DFT results

crystal  symmetry  case  expt.  functional  remark  top zone-centre optical mode [cm-1]
CaPtCu2  R3m  on the lattice of CaNiCu2  -  GGA-PBEsol  without LO-TO splitting  289
AgSc2In  P4/mmm  on the lattice of MgSc2In  -  r²SCAN  without LO-TO splitting  217
Au2GeO3  Cc  -  -  GGA-PBEsol  without LO-TO splitting  810
YAg2Ga2  I4/mmm  -  -  rev-vdW-DF2  without LO-TO splitting  248
In7P3As3Sb  R3m  -  -  r²SCAN  without LO-TO splitting  323
SiGe  Imm2  -  Si0.5Ge0.5 (diamond-type random alloy, Fd-3m): highest zone-centre phonon 490 cm⁻¹ (film, 300 K, Raman scattering)  PET-OMat-S (machine-learned potential)  without LO-TO splitting  439
BeMg3STe3  R3m  -  -  r²SCAN  without LO-TO splitting  414
CaMg2PAs  P3m1  -  -  GGA-PBEsol  without LO-TO splitting  309
Mg2SiO4  P-3m1  +2.4% uniaxial strain along [11-20]  unstrained Mg2SiO4 (Fd-3m): highest zone-centre phonon 834 cm⁻¹ (Raman)  r²SCAN  without LO-TO splitting  980
chalcopyrite ZnGeP2  I-42d  -0.5% (110) biaxial strain  unstrained ZnGeP2 (I-42d): highest zone-centre phonon 399 cm⁻¹ (optical phonon spectroscopy)  GGA-PBEsol  without LO-TO splitting  390
InAl4SbAs4  R3m  under biaxial strain of +1% in the (11-20) plane, other dimensions fixed  -  GGA-PBEsol  without LO-TO splitting  363
Cd4Zn2Se2Te3S  P1  -  -  HSE  without LO-TO splitting  274
InAlP2  P-4m2  under an applied pressure of 1 GPa  -  GGA-PBEsol  without LO-TO splitting  428
LaCu2Ga3  P6/mmm  -0.8% (10-10) biaxial strain  -  PET-OMat-S (machine-learned potential)  without LO-TO splitting  233
Rb3K3TeS2Se3  R3  -  -  r²SCAN  without LO-TO splitting  360
Y2Sc3In2N7  R3m  -4.5% (0001) biaxial strain  -  HSE  without LO-TO splitting  702